PET-OMat-S (machine-learned potential) predicts that LiLuS2 in R-3m has an elastic modulus C44 of 20.72 GPa, a Poisson's ratio (Hill) of 0.245, an aggregate compressional wave velocity VP of 4.215 km s⁻¹, a S-wave velocity of the polycrystalline material of 2.450 km s⁻¹ and a Debye temperature from elastic constants of 300.9 K.
vdW-DF-C09 predicts that tetragonal Pt₂Ti₂GeSi in P4̄m2 has a directional harmonic mean hole mass ⟨1/mh*⟩⁻¹ of 0.700 m0.
rigid-ion Morse (force field) predicts that rhombohedral lithium scandium tin oxide LiScSn₂O₆ in R3 has an elastic modulus C44 of 95.67 GPa, a Poisson's ratio (Hill) of 0.260, an aggregate compressional wave velocity VP of 7.175 km s⁻¹, a S-wave velocity of the polycrystalline material of 4.087 km s⁻¹ and a Debye temperature from elastic constants of 598.8 K.
GW (G0W0 from HSE06) predicts that orthorhombic rubidium scandium chloride RbSc₂Cl₇ in Cmmm (-1.5% biaxial strain in the (001) plane) has a calculated direct band gap of 5.444 eV.
r²SCAN+D3(BJ)-ATM gives SrCdAg5 in I-4m2 a formation energy per atom of -0.17 eV per atom.
PET-OMAD-S (machine-learned potential) gives In2Al2N3As in C2 a formation energy per atom of -0.47 eV per atom.
In the lab, unstrained Bi4O7 (P-1) shows a band gap of 1.89 eV (optical gap quoted from earlier work). r²SCAN+D3(BJ) gives Bi4O7 in P-1 (+2% biaxial strain in the (001) plane) a calculated direct band gap of 1.735 eV.
DFT (r2SCAN) predicts that orthorhombic Pd-Hg compound Pd₅Hg in Cmmm has a min. optical phonon freq. at Γ (imag. as negative) of 92.63 1/cm.
r²SCAN+SOC gives rhombohedral VCu₃S₃Se in R3m a calculated electronic band gap of 1.10 eV.
hybrid DFT (HSE06) gives rhombohedral Sr-Pd-Pt compound Sr₂PdPt in R3m (on the lattice of Sr2PdCu) (remark: without LO-TO splitting) a highest Γ-point phonon frequency of 202 1/cm.
DFT (r2SCAN) gives tetragonal barium silver silicide BaAg₂Si₂ in I4/mmm (-2% biaxial strain in the (110) plane) (remark: without LO-TO splitting) a highest Γ-point phonon frequency of 378 1/cm.
rVV10 predicts that monoclinic strontium zirconium oxide Sr₂Zr₃O₈ in C2/m has a directional harmonic mean hole mass ⟨1/mh*⟩⁻¹ of 2.233 m0.
Measurements on unstrained SiO2 (rutile (stishovite), P42/mnm) find a highest zone-centre phonon of 967 cm⁻¹ (Raman scattering). DFT (r2SCAN) predicts that β-cristobalite silicon dioxide in I4̄2d (+4.5% biaxial strain in the (110) plane) (remark: without LO-TO splitting) has a highest Γ-point phonon frequency of 1150 1/cm.
DFT (LDA) gives tetragonal Ti₂GeAsTe₂ in P4̄m2 a min. optical phonon freq. at Γ (imag. as negative) of 71.55 1/cm.
CHGNet 0.3.0 (machine-learned potential) predicts that tetragonal Ti-Cu-Pd compound Ti₂CuPd₅ in I4/mmm (-1.2% biaxial strain in the (001) plane) has a min. optical phonon freq. at Γ (imag. as negative) of 42.81 1/cm.
DFT (r2SCAN) predicts that rhombohedral scandium vanadium nitride ScVN₂ in R3̄m (on the lattice of ScTiN2) has a min. optical phonon freq. at Γ (imag. as negative) of 176.3 1/cm.
Measurements on HfB2 (P6/mmm) find a band gap of 0 eV (a metal, no gap). TPSS predicts that hexagonal hafnium diboride has a calculated electronic band gap of 0.00 eV.
When unstrained ZnTe (zincblende, F-43m) is measured, the electronic permittivity is 7.3 and the refractive index is 2.7 (300 K). HLE16 gives ZnTe (zinc telluride) (+4.5% shear strain between [001] and [110]) a mean electronic dielectric constant ε∞ of 6.390 and a n_avg (long-wavelength limit, mean over directions) of 2.528.
PBEsol+DMFT predicts that orthorhombic Mn-Ir compound MnIr in Cmmm (remark: not the ground state) has a maximum long-time d-shell magnetic moment in the paramagnetic phase of 1.400 μB, a largest equal-time local magnetic moment of any d shell of 2.428 μB and an effective mass enhancement of 2.550.
hybrid DFT (HSE06) predicts that hexagonal Ti₄C₂SnP in P6̄m2 (remark: doubtful: it includes the strain energy of another functional's geometry) has a formation energy per atom of -1.01 eV per atom.
revPBE0 gives rhombohedral AlB₄P₃As₂ in R3m a calculated electronic band gap of 1.61 eV.
rigid-ion Morse (force field) predicts that Sr4ZnO5 in I4/mmm has a min. optical phonon freq. at Γ (imag. as negative) of -220.1 1/cm.
TPSS gives MgRhCu2 in I4/mmm a formation energy per atom of -0.10 eV per atom.
DFT (r2SCAN) predicts that orthorhombic Sc-Ag-Al-In compound Sc₄Ag₄AlIn₃ in Imm2 has a formation energy per atom of -0.39 eV per atom.